formula	symmetry	case	functional	remark	result	experiment
theta-Al2O3	-	-	r²SCAN	-	lowest q = 0 optical phonon frequency ν_opt (minus sign if imaginary) 197.3 cm^-1; κ_l,avg (300 K) 38.04 W m-1 K-1; average κ_L at 300 K (isotopically pure) 38.10 W m-1 K-1	Al2O3 (α, R-3c): thermal conductivity 36 W/(m K) (300 K)
Au2Cu3	I4/mmm	-	SevenNet-0 (machine-learned potential)	-	cell volume per atom 14.4 Å³ per atom	-
ordered Cd0.4Zn0.6O	I-4m2	-	r2SCAN0	-	theoretical energy band gap 2.53 eV	Cd0.4Zn0.6O (alloy, wurtzite, P63mc): optical gap 2.95 eV (direct, electrodeposited polycrystalline film, optical transmission)
Sn2HfSiO6	R3	(0001)-plane biaxial strain: -3%, cell clamped out of plane	r2SCAN+rVV10	-	lowest q = 0 optical phonon frequency ν_opt (minus sign if imaginary) 117.6 cm^-1	-
ordered Mg0.4Cd0.6S0.8Se0.2	R3m	(10-10)-plane biaxial strain: +1.5%, cell clamped out of plane	HSE06	-	theoretical energy band gap 1.98 eV	-
Sr4Sb2O	I4mm	-	WC	-	effective mass of electrons 0.20 mₑ	-
CaNi3Al2	P6/mmm	under 4 GPa	HSE06	without LO-TO splitting	highest-frequency Γ mode without LO–TO splitting 402 cm^-1	-
LaHfP2	R-3m	-	MS2	-	formation energy -1.46 eV atom⁻¹	-
ordered Mg0.5Zn0.5O	R3m	ε_biax = +2% in the (0001) plane	GW (G0W0 from PBE)	-	theoretical energy band gap 3.30 eV	Mg0.5Zn0.5O (alloy, P63mc): band gap 4.5 eV (film)
SnBiTe3	R-3	-	HSE06+D3(BJ)	without LO-TO splitting	highest-frequency Γ mode without LO–TO splitting 220 cm^-1	-
Hf2InN	R-3m	-	r²SCAN	-	bulk resistivity at room temperature 24.0 μΩ·cm	-
MgHgS2	P-4m2	-	r²SCAN	-	lattice parameter a 4.122 Å; c 5.710 Å; crystal density 4.947 g/cm3; mean nearest-neighbour (NN) spacing 2.479 Å; closest interatomic contact involving mercury 2.568 Å	-